Simulation summary

[WC] MoSi2, (001) thin film, ca. 8 Å thick, outermost silicon exchanged for arsenic: DOS within ~0.2 eV of EF = 0.713 states/eV per atom
[PET-OMat-S (machine-learned potential)] InGa2As2Sb [#8]: lowest zone-centre optic mode frequency (negative when imaginary) = 54.23 cm^-1
[PBEsol+DMFT] Co2PtNiAl4 [#166]: largest screened d-shell local moment in the paramagnetic phase = 0.417 Bohr magnetons, highest instantaneous on-site magnetic moment of the d electrons = 1.362 Bohr magnetons
[GGA-PBEsol] Y8GaAl2 [#2], neutral V_Al, calculated in a cell of 33 atoms: DOS within ~0.4 eV of EF = 1.150 states/eV per atom
[r²SCAN+D3(BJ)] GeSSe [#25], atomically thin sheet, thickness of 3 layers: cleavage energy = 0.30 J/m2
[PET-OMat-S (machine-learned potential)] TiMnFePt [#216] (remark: without LO-TO splitting): ω_max(Γ) = 233 cm^-1
[GW (G0W0 from HSE06)] chalcopyrite ZnSiAs2 [I-42d]: computed maximum bandgap in the neighbourhood of the Fermi energy = 1.605 eV, computed HOMO-LUMO energy gap ΔEHL = 1.605 eV [measured: band gap = 1.7 eV]
[HSE06 hybrid DFT] CaMgLa2 [P4/mmm], (110) surface, 5.7 Å film (remark: doubtful: it includes the strain energy of another functional's geometry): E_surf = 0.66 J/m2